First-principles data

According to r2SCAN+D3(BJ), CO2 in R-3c (remark: doubtful) has a volume per atom of 13.9 Å^3/atom. Measurements on CO2 (Pa-3) find a volume of 14.82 Å³/atom (150 K, diffraction).